DFT results

[LDA (VWN)] BaN4SrTi2 (space group P4mm): theoretical bandgap = 0.67 eV
[HSE06] Sr2CuO3 (space group Immm), -1.2% biaxial strain in the (001) plane: theoretical bandgap = 0.00 eV [experiment: unstrained Sr2CuO3 (Immm): optical gap 1.5 eV (roughly, the absorption edge, at an unstated temperature)]
[RS-DDH] ThOHI (space group R-3m): theoretical bandgap = 4.14 eV
[PBEsol+SOC] ordered Si0.5Ge0.5 (space group Pmm2): theoretical bandgap = 0.38 eV [experiment: Si0.5Ge0.5 (alloy, amorphous): optical gap 1.43 eV (film, hydrogenated a-Si,Ge:H, about 50 at.% Ge, magnetron sputtered, Tauc plot)]